MgWO4 (I41/amd) was studied in DFT (PBEsol), where its calculated smallest direct gap equals 4.364 eV. Experimentally, MgWO4 (P2/c) has a band gap of 4.95 eV (77 K, excitation threshold of thermally stimulated luminescence).
Within r2SCAN+rVV10, a freestanding sheet of monoclinic Se4SnTa (P2/m) (number of layers: 2) is found to have a density of states within about 0.2 eV of the Fermi level of 0.383 states/eV per atom.
Within PBE+D3(BJ), the N_S defect (next to 3 Bi) in monoclinic BiS2Sb3Te4 (Cm) (substituted fraction x = 1/6) is found to have a substitution energy of 2.86 eV.
orthorhombic Hf2N5Zr3 (Immm) was studied in DFT (PBEsol), where its density of states within about 0.2 eV of the Fermi level equals 0.292 states/eV per atom.
Within r2SCAN meta-GGA, rock-salt NTi (Fm-3m) is found to have a density of states at the Fermi level of 0.410 states/eV per atom and a mean Fermi velocity of 7.344 10⁵ m/s.
The Sc_Ta defect in cubic Ta (Im-3m) (substituted fraction x = 1/32) was studied in DFT (PBEsol), where its substitution energy equals 0.92 eV.
Within DFT (PBE), the (001) face of beta-BFe (4.0 Å thick film) is found to have a work function of 4.74 eV. In the lab, BFe (Pnma) shows a work function of 3.6 eV.
The Bi_Te defect (site 2 of 2) in monoclinic Cd7S5Te2 (Cm) (substituted fraction x = 1/6) was studied in DFT-LDA, where its lattice constant a equals 7.230 Å, its lattice constant b equals 4.174 Å, its lattice constant c equals 24.46 Å, its mean distance from the doped site to its 4 nearest neighbours equals 2.755 Å and its change in volume per atom equals 0.080 %.